Calculated properties

Compound, Space group, Case, Theory, Remark, Result, experimental value
ZrTa2C3, C2/c, "neutral Ta vacancy (site 1 of 2), 36-atom cell", DFT (PBEsol), -, density of states within about 0.4 eV of the Fermi level 0.260 states/eV per atom, -
Zr6Se3S, Amm2, -, DFT (r2SCAN), -, energy of formation -1.27 eV/atom, -
Al3B2As5, R3m, -, hybrid DFT (HSE06), -, computed smallest direct gap 1.198 eV, -
δ-AuSn, -, -, r2SCAN+rVV10, -, density of states within about 0.4 eV of the Fermi level 0.300 states/eV per atom, -
Ba4N2HBr, R-3m, -, r2SCAN+D3(BJ)-ATM, -, computed band gap 1.31 eV, -
YNi2Zn3, P6/mmm, "neutral yttrium vacancy defect (Vac_{Y}), 36 atoms per supercell", DFT (r2SCAN), -, density of states within about 0.4 eV of the Fermi level 0.552 states/eV per atom, -
calcium metatantalate, C2/m, "neutral tantalum vacancy defect (Vac_{Ta}), 36 atoms per supercell", DFT (PBEsol), -, net spin moment of the cell 1 μB; largest spin moment on one atom 0.344 μB, -
Ba2Ag3ZnAl4, P-4m2, "neutral antisite silver on the aluminum sublattice (Ag_{Al}) (site 1 of 3), 40-atom cell, chemical potentials of the pure elements", PET-MAD-S 1.6 (machine-learned potential), -, defect formation energy 0.35 eV, -
Ag5AuCu10, Immm, -, PBEsol+D3(BJ), -, density of states within about 0.4 eV of the Fermi level 0.275 states/eV per atom, -
Cu2Cr3SbS8, R-3m, "iron dopant on a copper site (Fe_{Cu}), 1 out of 4", DFT (r2SCAN), -, substitution energy 0.03 eV, -
WMo4S5Se5, Cm, -, SevenNet-0+D3(BJ) (machine-learned potential), -, lowest optical phonon at the zone centre (negative if imaginary) 44.96 cm⁻¹, -
Pb2Cd2Sn4Te3S5, Cm, -, DFT (PBEsol), -, energy of mixing from PbCdSn2Te4 and PbCdSn2S4 in the Imma structure 16.97 meV/atom, -
CaMnF6, P312, "neutral Ar interstitial, 24-atom cell", hybrid DFT (HSE06), -, computed widest gap near the Fermi level 5.129 eV; computed gap between filled and empty levels 5.129 eV; net spin moment of the cell 9 μB; largest spin moment on one atom 2.867 μB, -
In2Al5As6Sb, Cm, "neutral antisite arsenic on the indium sublattice (As_{In}) (next to 1 As and 3 Sb), 42-atom cell, chemical potentials of the pure elements", MACE-MPA-0 (machine-learned potential), -, defect formation energy 0.46 eV, -
lanthanum tantalate, Cmc21, "molybdenum dopant on a lanthanum site (Mo_{La}), 1 out of 4", hybrid DFT (HSE06), doubtful, computed widest gap near the Fermi level 2.438 eV, -
LiZrSe2, P-3m1, -, hybrid DFT (HSE06), -, computed band gap 0.00 eV, -
(11-20) LaHfSbO6 surface, P312, 10.8 Å thick, DFT (r2SCAN), -, computed band gap 3.32 eV, -
(100) Mg2V3O8 surface, C2/m, 4.9 Å thick, DFT (r2SCAN), -, net moment 0.23 μB/atom, -
(100) Nb2CuSi2 surface, Immm, 5.5 Å thick, DFT (PBEsol), -, density of states within about 0.2 eV of the Fermi level 1.132 states/eV per atom, -
(11-20) BaIrRhCu surface, R3m, 8.7 Å thick, DFT-LDA, -, density of states within about 0.2 eV of the Fermi level 1.064 states/eV per atom; largest spin moment on one atom 0.001 μB, -
(110) zinc metavanadate surface, Amm2, 5.6 Å thick, hybrid DFT (HSE06), -, computed band gap 3.53 eV, "bulk ZnV2O6 (C2/m): band gap 2.09 eV (powder, diffuse reflectance)"
Fe2CuAl3, P4/mmm, -, MACE-MPA-0 (machine-learned potential), -, bulk modulus 147 GPa, -
(11-20) ScRu2CoGa4 surface, R-3m, 4.2 Å thick, DFT (r2SCAN), -, mean distance to the nearest neighbour 2.559 Å; distance between the film's outermost nuclei 2.789 Å; shortest distance between two atoms 2.496 Å, -
Zr, Fm-3m, "neutral Zr interstitial, 27-atom cell, from the pure elements", PET-OMAD-S (machine-learned potential), -, defect formation energy 3.52 eV, -